Calculated properties

Compound, Space group, observed, Functional, Volume [Å³/atom]
MgZnSnSiO6, "R3, no. 146", -, DFT (PBEsol), 10.2
CdSb2, "Pna21, no. 33", -, PET-OMAD-S (machine-learned potential), 35.1
FeNiB, "Fmmm, no. 69", -, PET-OMat-S (machine-learned potential), 8.8
Y2CO, R-3m, -, DFT (PBEsol), 14.9
silicon dioxide, "Cc, no. 9", volume = 14.74 Å³/atom (diffraction), Tersoff (force field), 15.8
PtNiSi2, "Pmc21, no. 26", -, DFT-LDA, 13.1
BaAl2Si2, "Pnma, no. 62", "volume = 23.17 Å³/atom (90 K, diffraction)", MACE-MPA-0 (machine-learned potential), 23.5
HfTiN, "Pmn21, no. 31", -, SevenNet-l3i5 (machine-learned potential), 13.9
In5Sb2As3, C2, -, DFT (PBEsol), 30.7
HfZrNbN3, "I4mm, no. 107", -, r2SCAN meta-GGA, 11.5
ordered Zr0.6Ti0.4C, "C2/m, no. 12", -, DFT (PBE), 12.0
BaNi2As2, "C2/m, no. 12", -, SevenNet-l3i5 (machine-learned potential), 20.6
Pb4SnS5, C2/m, -, DFT (PBEsol), 25.3
zinc-blende aluminium phosphide, -, -, PBEsol+D3, 20.4
ordered AlP0.5Sb0.5, "R3m, no. 160", -, DFT (PBEsol), 24.6
ordered CdSe0.5S0.5, "P-4m2, no. 115", -, PET-OMAD-S+D3(BJ) (machine-learned potential), 25.6